DFT results

compound	space group	case	experiment	theory	remark	result
bare Si(100), with buckled dimers (p(2×2))	-	surface Si atom (bonded to 3 Si, and to C of the adsorbate; 0.3 Å below the adsorbate-free surface's top heavy atom; one of 4 alike) beside intact adsorbed benzene, coverage 0.85 per nm²	-	r2SCAN+rVV10	-	d_min(Si–Si) 2.31 angstrom; longest Si–Si bond 2.40 angstrom; interatomic distance of the Si-C bond (substrate to adsorbate) 1.97 angstrom
gas-phase reaction PH2(vinyl) → PH2 + vinyl	-	-	-	a collision-limit estimate on CCSD(T)//PBE0-D3(BJ)	not checked against measurements	log₁₀ of the upper-bound high-pressure-limit rate coefficient in s⁻¹ at 200 °C -18.2; log₁₀ of the upper-bound high-pressure-limit rate coefficient in s⁻¹ at 300 °C -11.8; log₁₀ of the upper-bound high-pressure-limit rate coefficient in s⁻¹ at 400 °C -7.3
wet-etch step in which HF in water breaks the Si-O bond of the SiO2 cluster model Si(OH)3-OSiH3	-	3 extra explicit H2O, [etchant] = 1 M, associative pathway	-	ωB97M-V/SMD//B3LYP-D4	this method missed its lab check	Gibbs free energy of the reactant complex relative to the separated reactants at 25 °C 18.7 kJ mol⁻¹; ΔG_TS1 vs. isolated reactants (Si–F bond making plus 2 H transfers, T = 25 °C) 56.7 kJ mol⁻¹; Gibbs free energy at 25 °C of adduct intermediate Int1 referenced to the infinitely separated reactants 36.4 kJ mol⁻¹; free energy of intermediate 2 (an adduct) with respect to the isolated reactants at 25 °C 40.4 kJ mol⁻¹; Gibbs free energy of the product complex relative to the separated reactants at 25 °C 11.7 kJ mol⁻¹
wurtzite Al0.75Sc0.25N with 4.17% Lu on the cation sublattice	-	fully relaxed Al34Sc12Lu2N48 supercell, one special quasi-random structure	-	r2SCAN+rVV10	-	static dielectric constant in the c-plane, strain-clamped 9.25; static dielectric tensor component ε_33 at fixed strain 12.31
polar orthorhombic (Pca21) ZrO2 with Ge on 6.25% of the cation sites and uncompensated vacancies on 3.12% of the O sites	-	stress-free, one quasi-random Zr30Ge2O62 cell, uniform polarization reversal with the polar and spacer layers swapping roles	-	LDA	not checked against measurements	polarization switching barrier 40.7 meV per formula unit; end-point energy difference of the switching path (final minus initial) at fixed dopant arrangement 36.6 meV per formula unit; c-axis spontaneous polarization, half the polarization change on switching 43.8 μC/cm²
gas-phase dissociative ionization e⁻ + SiF3(NMe2) → SiF3⁺ + NMe2 + 2 e⁻	-	-	-	B2GP-PLYP-D3(BJ)//ωB97X-D3(BJ)	not checked against measurements	thermodynamic threshold energy at 0 K 13.61 eV
aqueous cleavage of the Si-N bond of SiF3-NHSiH3 (a cluster model of silicon nitride) by NH2OH (by its O)	-	plus 3 explicit H2O, etchant conc. 1 M, proceeding associatively on a path other than the lowest found	-	r2SCAN-D4/SMD//B3LYP-D4	this method missed its lab check; rough, as a constrained structure stands in for a saddle; ωB97M-V's Si-N barriers are far below those from measured etch rates	free energy of activation ΔG_act (25 °C, max. rise from reactants or any prior minimum) 37.0 kJ mol⁻¹
transition state for the gas-phase silylation reaction Ir(CH2CHCH2)(CO)3 + SiH4 → Ir(SiH3)(CO)3 + CH3CHCH2	-	singlet channel, step 2 out of 2	-	ωB97X-D3(BJ)	-	d(H–C) for the bond formed by the reaction 1.47 angstrom; bond order (Mayer) of the H–C bond formed on going from reactants to products 0.45
a single Mo adatom on Ir(111) under 3% of biaxial tension	-	-	-	r2SCAN+rVV10	-	nearest-neighbor Ir distance at the lowest-energy site 2.35 angstrom; vertical adatom height in the most favourable adsorption site, referenced to the clean surface's outermost atom 1.54 angstrom; Bader charge at the most stable site 0.86 e; adatom spin moment magnitude (Hirshfeld) at the preferred adsorption site 0.00 μB
amorphous Ga-Zn oxide (Ga:Zn = 5:1)	-	O atom (neighbours Ga at 1.83 Å (which has 4 O), Ga at 1.97 Å (5 O), Zn at 2.00 Å (3 O); 3.5 Å from the defect) at an O vacancy holding one H (charge 0; as H on metal; the missing O was bonded to 3 Ga; nearest metals Ga at 1.8 Å, Ga at 1.9 Å, Ga at 2.8 Å, Ga at 2.9 Å and Zn at 3.4 Å)	-	HSE06 on r2SCAN geometries	a learned potential made the glass; the structure isn't a minimum in HSE06; this form is never the stable one in HSE06	s contribution to the local spin moment in the PAW sphere 0.003 electrons; spin-up minus spin-down p occupancy of the atom's PAW sphere 0.026 electrons
reaction Ru(dmbd)(CO)3(g) + 3 [AlH(CH3)2]2(g) → RuAl6(s) + dmbd(g) + 3 CO(g) + 6 CH3(g) + 6 CH4(g)	-	dmbd: 2,3-dimethylbutadiene	-	ωB97M(2) with measured sublimation enthalpies and rev-vdW-DF2's formation energy of the solid	the same calculation in ωB97M-V missed its lab check	ΔH_rxn(298 K) 9.17 eV
acid ionization of [Zn(C2O4)(H2O)4] to [Zn(C2O4)(OH)(H2O)2]⁻ and H⁺ with loss of H2O in aqueous solution	-	ligand, in any protonation state: oxalate	-	ωB97M-V/SMD//B3LYP-D4 with no outer waters and a literature proton hydration energy	this method missed its lab check; the method's mean absolute error on like measurements is 4.1 log units	pK_a at 25 °C 7.9; standard free energy of reaction (ΔG°_r, 25 °C) 44.8 kJ mol⁻¹
fluorinated (110) surface of rutile SnO2 bearing 4.7 terminal and 4.7 bridging F atoms per nm², following uptake of 6.2 HF molecules per nm²	-	A = 1.29 nm² per surface cell	-	r2SCAN+rVV10	a rebuilt layer, which a real surface needn't reach; from a provisional projection; sensitive to the slab's thickness	avg. ICOHP (Sn–O back bonds, intact), before modification, surface Sn binding 1 added F -4.37 eV; final-state average ICOHP of the unbroken back bonds to O of surface Sn atoms having 1 added F neighbours -4.67 eV
GaN	-	Mo_{i}, total magnetization (μB): 2 for q = +4, 3 for q = +3, metastable minimum for q = +4	-	DD-r2SCAN	-	mass-weighted displacement ΔQ between charge states +4 and +3 2.47 amu^½ Å; maximum atomic displacement between charge states +4 and +3 0.15 angstrom
ReBe2	No. 194	-	-	RPBE	not checked against measurements	ρ₀λ product along a (constant mean free path approximation) 11.2 ×10⁻¹⁶ Ω m²; ρ₀λ product along c (constant mean free path approximation) 7.65 ×10⁻¹⁶ Ω m²; (ρ₀λ)_avg, average over transport directions, constant mean free path 9.70 ×10⁻¹⁶ Ω m²
TiSi2	No. 70	lattice parameters ordered a < b < c	a = 4.8, b = 8.27, c = 8.55 Å (quoted from Rosenkranz and Frommeyer, on the paper's own axes)	r2SCAN	-	a-axis length 4.783 angstrom; length of lattice vector b 8.236 angstrom; lattice parameter c 8.526 angstrom
Cu2O(100) with 5.6 bridging OH/nm² (model of native copper oxide)	-	reaction HfCl4 → HfCl3* + Cl* (with one of the surface's OH pulled off it and onto the Hf), cell footprint 1.43 nm², gas pressure set to 10 Pa	-	transition-state theory on rev-vdW-DF2//r2SCAN+rVV10	this method missed its lab check on sticking probabilities; a lower path may exist	decadic logarithm of the rate coefficient in s⁻¹ for reaction out of the adsorbed state at 250 °C 8.1
amorphous InGaZnO4 generated with a cooling rate of 270 K/ps	-	O atom (bonded to 1 In and 2 Ga; 3.42 Å from the defect) at an O vacancy (charge 0; the missing O was bonded to 1 In and 2 Zn; nearest metals Zn at 1.4 Å, In at 1.7 Å, Zn at 1.8 Å, In at 3.2 Å and Zn at 3.5 Å)	-	LAK on r2SCAN geometries	such values missed their lab check; a learned potential made the glass; the structure isn't a minimum in HSE06	¹⁷O quadrupole coupling C_Q (eQV_zz/h) 4.02 MHz
gaseous SeH	-	-	-	PBE0-D3(BJ)	-	total dipole moment 0.48 D; HOMO level -6.99 eV; theoretical ΔE_HOMO-LUMO 2.60 eV; zero-point energy (ZPE) 14.5 kJ mol⁻¹; standard molar entropy at 298 K 205 J/(mol K); harmonic ν̃ of the most intense IR band 2429 cm⁻¹
the gas-phase dissociation Cu(NHMe) → Cu + NHMe	-	-	-	B2GP-PLYP-D3(BJ)//ωB97X-D3(BJ)	not checked against measurements	ΔE_diss(0 K) 2.18 eV
4H-SiC	P63mc	Cl on C's site next to interstitial O, in its lowest form at each charge	-	HSE06	its two charges lie on unlike sites or axes; not checked against measurements	ε(+3/+1) − E_VBM at ΔV/V = -1.5% (hydrostatic) 0.573 eV; ε(+3/+1) − E_VBM at ΔV/V = +1.5% (hydrostatic) 0.614 eV; CTL (+3/+1) from the valence band edge at -1% strain, [100] uniaxial loading, most favourable orientation 0.497 eV; CTL (+3/+1) from the valence band edge at +1% strain, [100] uniaxial loading, most favourable orientation 0.597 eV
pair of neutral Mg and Rb atoms in vacuum	-	lowest state found, positive when the dipole vector (− to +) points toward Rb	-	scalar-relativistic r2SCAN	-	dipole moment at a separation of 1.8 Å 6.62 D; dipole moment at a separation of 2 Å 6.83 D; dipole moment at a separation of 2.2 Å 6.95 D; dipole moment at a separation of 2.4 Å 7.02 D; dipole moment at a separation of 2.6 Å 7.13 D; dipole moment at a separation of 2.8 Å 0.81 D
ZnO	-	Cu_{Zn}-H_{i}, charge +1, spin 1/2, about Cs symmetry, nucleus: O with 1 Cu at 1.84 Å and 3 Zn at 1.98 to 2.02 Å, 1.84 Å from the atom with the most spin, mean of 2 alike	-	DD-PBE0 on HSE06 geometries	-	Fermi contact hyperfine coupling a_iso of ¹⁷O -14.4 MHz; electron–nuclear dipolar coupling constant T for ¹⁷O (A∥ = A_iso + 2T) -14.2 MHz; ¹⁷O quadrupole coupling constant -1.52 MHz; N↑ − N↓ in the atom's Voronoi cell 0.079 electrons
D022 Al3Ti	-	single-crystalline D0_22 phase, (110) top surface, in-plane current with I ⟂ [1-11], specularity parameter p = 0 at all surfaces	-	r2SCAN + a Boltzmann size-effect model	not checked against measurements; its bulk resistivity comes from a calculation that missed its lab check	resistivity of a 5 nm wide square wire at 295 K 32.9 uOhm cm; resistivity of a 10 nm wide square wire at 295 K 21.3 uOhm cm; resistivity of a 20 nm wide square wire at 295 K 15.2 uOhm cm
iPrOH adsorbed on bare AlN(10-10)	-	coverage 1.08 × 10¹⁴ cm⁻², molecular state	-	rev-vdW-DF2//r2SCAN+rVV10	not checked against measurements; at best metastable, as a reacted form is lower in r2SCAN+rVV10	electronic adsorption energy ΔE_ads, exothermic negative -1.63 eV
HfSiO4	I41/amd	vacancy of Si, net spin 4 μB at charge +2 and 3 μB at charge +1, in a metastable form at charge +1	-	DD-r2SCAN	the same atoms are lower as another defect	charge-state transition level (+1/+2) referenced to the VBM 1.38 eV; charge-state transition level (+1/+2) under the CBM 7.20 eV
electron-impact ion-pair formation from gas-phase GaHCl2 giving GaCl2⁺ and H⁻	-	-	-	r2SCAN-D4//ωB97X-D3(BJ)	not checked against measurements	thermodynamic threshold energy at 0 K 10.76 eV
amorphous CaMgSi2O6 with one added Al atom	-	cell average, taking the minimum-energy configuration from each cell	-	r2SCAN+rVV10 on r2SCAN geometries	not checked against measurements; a learned potential made the glass; charge or spin leaves the guest in some cells	charge-state transition level (0/+1) referenced to the VBM 4.04 eV
Rh	No. 225	CTB on (111)	-	r2SCAN	rough	dilatation normal to the fault plane 0.00 angstrom
Pbcn ZrO2 (111) slab in vacuum (5 cation layers)	-	planes indexed using lattice constants 5.0, 5.6, 5.2 Å, after adsorption of 1 HF on each face of the 48 Å² cell	-	r2SCAN on r2SCAN+rVV10 geometries	not checked against measurements	polymorph energy of the bulk from which the slab was cut, measured from the monoclinic (P21/c) bulk 125.9 meV per cation
cubic Laves phase CuBe2	-	-	-	r2SCAN	not checked against measurements	fraction of the total Fermi surface area in closed hole pockets 50 %; contribution of closed electron sheets to the total Fermi surface area 51 %
a-SiO2 with 4.1 surface OH sites per nm²	-	band of the Si-O stretch of OH bonded to Si (mixed with the motion of the slab's own bonds; the lower in wavenumber of 2 such; one mode per cell) at the reacting site before the step O-H* + SiCl4 → O-SiCl3* + HCl, A_cell = 1.5 nm²	-	r2SCAN+rVV10	not checked against measurements; one small patch, and a learned potential made the glass; less sure, as it couples to atoms that were held	infrared intensity per cell for polarization perpendicular to the surface 10 km/mol